Simulation summary

tetragonal In2S3 (space group I41md, No. 109) by PBEsol -> volume 30.1 Å³ per atom; vs measured: In2S3 (R-3c): volume 21.83 Å³/atom (diffraction)
orthorhombic YPd (space group Cmcm, No. 63) by MS-B86bl -> volume 22.5 Å³ per atom
Ruddlesden-Popper Ba2SnO4 (space group I4/mmm, No. 139), +1.6% biaxial strain in the (001) plane by optB88-vdW -> volume 17.6 Å³ per atom; vs measured: unstrained Ba2SnO4 (I4/mmm): volume 16.17 Å³/atom (diffraction)
tetragonal ordered MgS0.8Te0.2 (space group I-4m2, No. 119), -2% biaxial strain in the (001) plane by r2SCAN+D3(BJ)-ATM -> volume 24.0 Å³ per atom
tetragonal ordered HgS0.5Se0.5 (space group I-42d, No. 122) by r2SCAN+D3(BJ) -> volume 27.3 Å³ per atom
orthorhombic ordered Si0.5Ge0.25Sn0.25 (space group Fmm2, No. 42), +0.5% uniaxial strain along [001] by LDA -> volume 25.1 Å³ per atom
hexagonal W2TiMoTe8 (space group P-6m2, No. 187), -0.75% uniaxial strain along [11-20] by rVV10 -> volume 26.9 Å³ per atom
cubic HfOsCoGa (space group F-43m, No. 216) by PET-OMat-S (machine-learned potential) -> volume 14.8 Å³ per atom
MoPt2Ag (space group P4/mmm) by PBEsol -> volume 15.3 Å³ per atom
tetragonal KIn4I5 (space group I4/m, No. 87) by LDA -> volume 38.4 Å³ per atom
Mg3CdTe4 (space group P-43m) by WC -> volume 34.1 Å³ per atom
tetragonal CrCo2In (space group I4/mmm, No. 139) by HSE06 (remark: doubtful) -> volume 15.7 Å³ per atom